DFT results

paracostibite CoSbS by r²SCAN → cell volume per atom 17 Å³/atom; vs measured: volume 16.90 Å³/atom (diffraction)
cubic TlEu<sub>3</sub>O (space group #221) by r²SCAN → calculated density 8.79 g/cc, signed distance to the hull of all other phases (positive above) -25 meV atom⁻¹, E<sub>coh</sub> 3.78 eV per atom, electronic density of states at the Fermi level N(E<sub>F</sub>) 1.48 per eV per atom